DFT results

YLiOSe (P4/nmm) was studied in HSE06, where its net moment equals 0.00 μB per atom.

CrICl2 (C2/m) was studied in rev-vdW-DF2 (remark: the magnetic order is undecided), where its net moment equals 0.75 μB per atom.

Ga2Fe3 (R-3m) was studied in r²SCAN, where its net moment equals 1.31 μB per atom.

Within r²SCAN, AlMnFe2 (I4/mmm) is found to have a net moment of 0.00 μB per atom. Measurements on AlMnFe2 (Fm-3m) find a saturation moment per atom of 0.395 μB (magnetization).

SnMgCu2Te4 (I-4) was studied in r²SCAN, where its net moment equals 0.00 μB per atom.

Ti3Zr12HfBa16O48 (I4mm) was studied in r²SCANh, where its net moment equals 0.00 μB per atom.

Within r²SCAN+rVV10, SrGe3 (I4/mmm) is found to have a net moment of 0.00 μB per atom.

ScTi63 (Fmm2) was studied in r²SCAN, where its net moment equals 0.00 μB per atom.

Ti2ZrSr3O9 (C2/m) was studied in HSE06, where its net moment equals 0.00 μB per atom.

InTe3 (P1) was studied in r²SCAN, where its net moment equals 0.00 μB per atom.

Within r²SCAN, chromium aluminium carbide MAX phase is found to have a net moment of 0.00 μB per atom.

Within r²SCAN, In2BiAs (I-42d) is found to have a net moment of 0.00 μB per atom.

Pb16O15S (Cm) was studied in HSE06+D3, where its net moment equals 0.00 μB per atom.

Ti8O13 (R-3) was studied in r²SCAN+U, where its net moment equals 0.00 μB per atom.

WThSi2 (Pnma) was studied in LDA, where its net moment equals 0.00 μB per atom.

L21 GaTiFe2 was studied in r²SCAN, where its net moment equals 0.93 μB per atom.

GeSeS (P21/c) was studied in r²SCAN+rVV10, where its net moment equals 0.00 μB per atom.

Within r²SCAN+rVV10, Sc4Te3Se (Cmmm) is found to have a net moment of 0.00 μB per atom.

Within r²SCAN, CdKAs (P4/nmm) is found to have a net moment of 0.00 μB per atom.

Li2CdGe (Fm-3m) was studied in r²SCAN+rVV10, where its net moment equals 0.00 μB per atom.

Within r²SCAN, GaBa3N (Pnma) is found to have a net moment of 0.00 μB per atom.

Within r²SCANh, Cd8Ag15NaSi8S32 (P1) is found to have a net moment of 0.00 μB per atom.

CoZr2 (I4/mcm) was studied in PBEsol, where its net moment equals 0.00 μB per atom.

Zn4Yb8Ba5O21 (I4/m) was studied in HSE06 (remark: the magnetic order is undecided), where its net moment equals 0.00 μB per atom.